- InAs, -2.4% (001) biaxial strain, out-of-plane dimension fixed: r2SCAN+D3(BJ) (remark: without LO-TO splitting) highest-frequency Γ mode without LO–TO splitting 230 cm⁻¹ [measured: unstrained InAs (F-43m): highest zone-centre phonon = 217 cm⁻¹ (at room temperature, by Raman scattering)]
- BN (P-6m2): DFT (LDA) (remark: without LO-TO splitting) highest-frequency Γ mode without LO–TO splitting 1395 cm⁻¹ [measured: BN (hexagonal, AA' stacking, P63/mmc): highest zone-centre phonon = 1366 cm⁻¹ (Raman spectroscopy)]
- K2Mg2SbBi (P4mm): PET-OMat-S (machine-learned potential) (remark: without LO-TO splitting) highest-frequency Γ mode without LO–TO splitting 245 cm⁻¹
- GaInPAs (R3m): DFT-PBEsol (remark: without LO-TO splitting) highest-frequency Γ mode without LO–TO splitting 315 cm⁻¹
- fluorite-type SrCl2, biaxial ε_∥ = -1%, (001) plane: DFT-PBE (remark: without LO-TO splitting) highest-frequency Γ mode without LO–TO splitting 178 cm⁻¹
- ZrPI, freestanding sheet, strained +3% along both in-plane axes: DFT-r2SCAN (remark: without LO-TO splitting) highest-frequency Γ mode without LO–TO splitting 288 cm⁻¹
- MoSiC2 (P3m1): PET-MAD-S 1.6 (machine-learned potential) (remark: without LO-TO splitting) highest-frequency Γ mode without LO–TO splitting 808 cm⁻¹
- Si2GeO6 (C2), biaxial ε_∥ = -0.8%, (010) plane: MACE-MPA-0 (machine-learned potential) (remark: without LO-TO splitting) highest-frequency Γ mode without LO–TO splitting 1082 cm⁻¹
- BaC2 (I4/mmm), in the unit cell of SrC2: DFT-PBEsol (remark: without LO-TO splitting) highest-frequency Γ mode without LO–TO splitting 1913 cm⁻¹
- collapsed tetragonal CaFe2As2 (I4/mmm), -2.4% biaxial strain in the (110) plane, other dimensions held: DFT-PBEsol (remark: without LO-TO splitting) highest-frequency Γ mode without LO–TO splitting 360 cm⁻¹
- Si: DFT-PBEsol (remark: without LO-TO splitting) highest-frequency Γ mode without LO–TO splitting 516 cm⁻¹ [measured: highest zone-centre phonon = 520 cm⁻¹ (diamond cubic, single crystal, micro-Raman)]
- InN: DFT-r2SCAN (remark: without LO-TO splitting) highest-frequency Γ mode without LO–TO splitting 571 cm⁻¹ [measured: InN (F-43m): highest zone-centre phonon = 457 cm⁻¹ (film, Raman scattering)]